crystal	symmetry	system	functional	result	measured
3C-SiC	F-43m	-2.4% biaxial strain in the (001) plane	DFT-PBEsol	longitudinal speed of sound in a polycrystal 12.33 km/s; transverse speed of sound in a polycrystal 7.582 km/s; elastic Debye temperature 1156 K	unstrained SiC (3C, F-43m): Debye temperature 1200 K (quoted as acoustic-phonon Debye temperature, approximate); unstrained SiC (cubic, F-43m): longitudinal speed of sound 11.2 km/s; unstrained SiC (phase not stated): transverse speed of sound 7.52 km/s (ceramic, 293 K, sintered)
famatinite Cu3SbS4	I-42m	at 12 GPa	PET-MAD-S 1.6 (machine-learned potential)	volume 17 Å³/atom	Cu3SbS4 (I-42m) at ambient pressure: volume 19.55 Å³/atom (diffraction)
WC-type NbN	-	uniaxial strain ∥ [11-20]: +2%	CHGNet 0.3.0 (machine-learned potential)	energy relative to the unstrained cell 2.376 meV/atom; uniaxial stress, positive in tension 3.592 GPa	-
aluminum antimonide (AlSb)	F-43m	[110] axis strained by +3%, remaining dimensions unchanged	DFT-PBEsol	computed band gap 0.9 eV	unstrained AlSb (zincblende, F-43m): band gap 1.62 eV
SiSe2	P3_221	-	DFT (LDA)	computed smallest direct gap 1.488 eV	-
GaBNP	P3m1	+3% biaxial strain in the (0001) plane	DFT-PBEsol	bulk modulus 134 GPa	-
niobium phosphide (NbP2)	C2/m	-	DFT-PBEsol	bulk modulus 167 GPa	-
antifluorite Mg2Sn	Fm-3m	external pressure of 1 GPa	PET-OMAD-S (machine-learned potential)	volume 25 Å³/atom	Mg2Sn (Fm-3m) at ambient pressure: volume 25.80 Å³/atom (diffraction)
tetragonal MgF2	-	-	DFT-PBEsol	lattice constant a 4.626 Å; lattice constant c 3.055 Å; density 3.165 g/cm³; mean distance to the nearest neighbour 1.984 Å; mean distance from F to its 3 nearest neighbours 1.993 Å	a = 4.621, c = 3.05 Å (sellaite, rutile type, 291 K, X-ray diffraction), density 3.18 g/cm³ (sellaite)
TaMoCN	P3m1	-	DFT-PBEsol	formation energy -0.5 eV/atom	-
C49 HfSi2	Cmcm	-	vdW-DF-cx	volume 16 Å³/atom	volume 16.23 Å³/atom (diffraction)
hexagonal WC	-	-	DFT-PBE	volume 11 Å³/atom	volume 10.38 Å³/atom (300 K, diffraction)